At the r2SCAN+rVV10 level, Na2LaPuSe4 in P2/m, no. 10 shows an electron effective mass of 12.00 m_0. At the r2SCAN+rVV10 level, CsAuSnSe3 in C2/m, no. 12 shows an electron effective mass of 0.46 m_0. At the DFT (r2SCAN) level, NaLiGeF6 in P312, no. 149 shows an electron effective mass of 0.71 m_0. According to r2SCAN+rVV10, C15H23NO in C2 has an electron effective mass of 4.90 m_0. At the r2SCAN+U+rVV10 level, CsErMnBr6 in P312, no. 149 shows an electron effective mass of 3.40 m_0. According to DFT (r2SCAN), NaAg2PO4 in I-42m, no. 121 has an electron effective mass of 0.44 m_0. At the r2SCAN+rVV10 level, C11H11F5O3S in P-1, no. 2 shows an electron effective mass of 20.00 m_0. At the r2SCAN+U+rVV10 level, cesium manganese bromide in P63/mmc, no. 194 shows an electron effective mass of 3.40 m_0. According to DFT (r2SCAN), CaAuF6 in P-1, no. 2 has an electron effective mass of 10.00 m_0. According to DFT (r2SCAN), Nd2O2(O2) in C2/m, no. 12 has an electron effective mass of 0.92 m_0. At the r2SCAN+rVV10 level, ramanite-(Rb) (RbB5O6(OH)4·2H2O) shows an electron effective mass of 0.59 m_0. According to r2SCAN+U, Zn2Ni3O8 in P63mc has an electron effective mass of 1.20 m_0. According to r2SCAN+rVV10, Fr2RbNbTe4 in I-42m has an electron effective mass of 0.93 m_0. According to DFT (r2SCAN), Ag3GaS3 in P21/c, no. 14 has an electron effective mass of 0.19 m_0. According to r2SCAN+rVV10, C13H12O2S2 in P-1, no. 2 has an electron effective mass of 7.60 m_0. According to r2SCAN+rVV10, NH4ScF4 in Pnma has an electron effective mass of 2.40 m_0. At the r2SCAN+rVV10 level, Li2PbSnCl6 in R3, no. 146 shows an electron effective mass of 1.30 m_0. According to DFT (r2SCAN), HoPaSi2O8 in I-4m2, no. 119 has an electron effective mass of 19.00 m_0. At the DFT (r2SCAN) level, LuAgO2 in P63/mmc, no. 194 shows an electron effective mass of 0.55 m_0. According to r2SCAN+rVV10, CsGa3S5 in P21/c, no. 14 has an electron effective mass of 0.41 m_0. Experimentally, CuIn5S8 (alloy, Fd-3m) has an electron mass of 0.2 m_e (fit to temperature-dependent Hall data). According to DFT (r2SCAN), CuIn5S8 in F-43m, no. 216 has an electron effective mass of 0.14 m_0. According to r2SCAN+rVV10, CaAs2S4 in P1, no. 1 has an electron effective mass of 0.35 m_0. At the DFT (r2SCAN) level, smithite AgAsS2 shows an electron effective mass of 1.60 m_0. According to r2SCAN+rVV10, Cu3TaTe3S in R3m, no. 160 has an electron effective mass of 1.00 m_0.